{"formula": "TaO2", "sg": "I41/amd", "experiment": "TaO2 (P42/mnm): band gap = 0.3 eV (film, spectroscopic ellipsometry)", "xc": "HSE06 hybrid DFT", "calculated bandgap [eV]": 0.00}
{"formula": "wurtzite GaP", "sg": "P63mc", "case": "+5.4% shear strain between [0001] and [11-20]", "experiment": "unstrained GaP (zincblende, F-43m): electronic permittivity = 9.04, refractive index = 3.36 (300 K)", "xc": "r2SCAN meta-GGA", "lowest zone-center optical phonon frequency (negative if imaginary) [cm⁻¹]": 81.51, "mean high-frequency relative permittivity": 9.251, "mean long-wavelength refractive index": 3.042}
{"formula": "tetragonal Na2Mg5Sn3", "sg": "#139", "xc": "DFT (PBEsol)", "crystal density [g cm⁻³]": 3.415, "mean nearest-neighbour distance [Å]": 2.990, "lattice constant a [Å]": 4.656, "unit-cell edge length c [Å]": 23.49, "average distance from the Na site to its 9 nearest neighbors [Å]": 3.473}
{"formula": "trigonal B2NSb", "sg": "#156", "xc": "DFT-LDA", "density of electronic states g(E) within roughly 0.2 eV on either side of the Fermi level [states/eV per atom]": 0.231, "Fermi-surface average of v_F [10⁵ m/s]": 4.206}
{"formula": "tetragonal GeScInSe4", "sg": "#119", "case": "-3% strain along [001], no Poisson relaxation", "xc": "optB88-vdW", "density of electronic states g(E) within roughly 0.2 eV on either side of the Fermi level [states/eV per atom]": 0.194}
{"formula": "PbVBO4", "sg": "Cmce", "xc": "PBE+U", "V/N [Å^3/atom]": 12.2}
{"formula": "half-Heusler TiNiSi", "xc": "DFT (PBE)", "C44 [GPa]": 103.3, "Poisson's ratio (Hill)": 0.254, "polycrystalline P-wave velocity [km/s]": 7.423, "aggregate shear-wave velocity V_S [km/s]": 4.264, "Debye temperature from elastic constants [K]": 578.7}
{"formula": "Nb2CN", "sg": "R-3m", "case": "+1.6% uniaxial strain along [0001]", "xc": "DFT (PBEsol)", "V/N [Å^3/atom]": 11.1}
{"formula": "cubic BaRuO3", "experiment": "BaRuO3 (R-3m): volume = 13.78 Å³/atom (diffraction)", "xc": "DFT (PBEsol)", "V/N [Å^3/atom]": 12.5}
{"formula": "ScBi2TiO6", "sg": "R3", "xc": "PET-OMat-S (machine-learned potential)", "remark": "without LO-TO splitting", "highest phonon wavenumber at q = 0 (without LO–TO splitting) [cm⁻¹]": 625}
{"formula": "Cs2TeI6", "sg": "Fm-3m", "case": "+1.2% shear strain between [110] and [001]", "experiment": "unstrained Cs2TeI6 (Fm-3m): optical gap = 1.59 eV (UV-vis reflectance)", "xc": "r2SCAN+D4", "calculated bandgap [eV]": 1.44}
{"formula": "alpha-cristobalite SiO2", "sg": "P41212", "case": "-1.2% uniaxial strain along [100]", "experiment": "unstrained SiO2 (P41212): volume = 14.27 Å³/atom (296 K, diffraction)", "xc": "non-SCC DFTB (tight binding)", "V/N [Å^3/atom]": 13.3}
{"formula": "NbSnSe2Te2", "case": "sheet, +2.4% biaxial strain in its plane", "xc": "MS2", "density of electronic states g(E) within roughly 0.2 eV on either side of the Fermi level [states/eV per atom]": 0.423}
{"formula": "orthorhombic ordered In0.5Al0.5P0.5As0.5", "sg": "#25", "case": "ε_biax = -1.5% in the (001) plane", "xc": "HSE06@PBE", "calculated bandgap [eV]": 1.66}
{"formula": "TaNbCl8", "sg": "P422", "xc": "DFT (PBEsol)", "remark": "doubtful", "lattice constant a [Å]": 7.032}
{"formula": "monoclinic InAlS3", "sg": "#8", "case": "-3% uniaxial deformation along [010]", "xc": "PBE+D3(BJ)", "total (electronic + ionic) dielectric constant": 21.4}
{"formula": "orthorhombic Lu2In3Zn3", "sg": "#25", "xc": "DFT (PBE)", "formation energy per atom [eV/atom]": -0.28}
{"formula": "rocksalt SnTe", "experiment": "shear modulus = 20.8 GPa (isotropic average of measured elastic constants), Young's modulus = 51.2 GPa (ultrasonic pulse echo), C11 = 109.3 GPa (cubic, 293 K), C12 = 2.1 GPa (cubic, 293 K), C44 = 9.7 GPa (single crystal), Poisson's ratio = 0.267 (isotropic average of measured elastic constants)", "xc": "DFT (PBEsol)", "G_VRH [GPa]": 30.50, "Hill Young's modulus E_H [GPa]": 75.30, "C11 [GPa]": 137.0, "C12 [GPa]": 2.35, "C44 [GPa]": 16.80, "Poisson's ratio (Hill)": 0.234}
{"formula": "rhombohedral ordered ScIn0.5Al0.5O3", "sg": "#146", "xc": "WC", "V/N [Å^3/atom]": 11.1}
{"formula": "trigonal GaB3As2Sb2", "sg": "#156", "case": "-0.8% uniaxial deformation along [0001]", "xc": "DFT (PBEsol)", "density of electronic states g(E) within roughly 0.2 eV on either side of the Fermi level [states/eV per atom]": 0.058, "ΔE vs. the undeformed cell [meV atom⁻¹]": 0.910, "uniaxial stress (tension positive) [GPa]": -2.027}
{"formula": "rhombohedral ordered Sn0.2Si0.8C", "sg": "#160", "case": "ε_biax = +2% in the (10-10) plane", "xc": "DFT-LDA", "remark": "doubtful", "ΔE vs. the undeformed cell [meV atom⁻¹]": 13.21}
{"formula": "rhombohedral Pb2SnTiO6", "sg": "#160", "xc": "GW (G0W0@PBE)", "calculated bandgap [eV]": 3.59}
{"formula": "rhombohedral GaSbSe3", "sg": "#160", "case": "pressure: 8 GPa", "xc": "r2SCAN meta-GGA", "density of electronic states g(E) within roughly 0.2 eV on either side of the Fermi level [states/eV per atom]": 0.457}
{"formula": "orthorhombic ordered NbAs0.5P0.5", "sg": "#44", "case": "+0.5% uniaxial deformation along [100]", "xc": "DFT (PBE)", "remark": "without LO-TO splitting", "highest phonon wavenumber at q = 0 (without LO–TO splitting) [cm⁻¹]": 365}